Calculated properties

With OFR2, we obtain for TaPd2 (Immm) (under uniaxial strain of -2.25% in the [001] direction, other dimensions fixed) a density of states within about 0.2 eV of the Fermi level of 0.571 states/eV per atom, a mean Fermi velocity of 5.324 10⁵ m/s, an energy relative to the unstrained cell of 9.995 meV/atom and a uniaxial stress, positive in tension of -9.515 GPa.
With PBEsol, we obtain for pyrite-type silica (Pa-3) a volume of 7.4 Å³ per atom. Experiment gives SiO2 (P3121) a volume of 12.58 Å³/atom (diffraction).
Calculations on CdBe6S7 (R3m) with LDA (remark: doubtful: it includes the strain energy of another functional's geometry) yield an energy of formation of -1.05 eV per atom.
With PBEsol, we obtain for Sr6Te4SSe (C2/m) a static permittivity of 12.8.
Calculations on CoNi5 (P-62m) with HSE06 (remark: doubtful) yield a volume of 11.1 Å³ per atom.
With PBEsol, we obtain for Cs3Br2Cl (Cmcm) a bulk modulus of 13 GPa.
With r2SCAN, we obtain for NdIr2 (Fd-3m) a density of states within about 0.4 eV of the Fermi level of 1.599 states/eV per atom, a spin polarisation near the Fermi level of 68.37 % and a largest spin moment on one atom of 3.328 μB.
Calculations on Co4AlIn2Ge (Pmmm) with r2SCAN yield a volume of 13.4 Å³ per atom.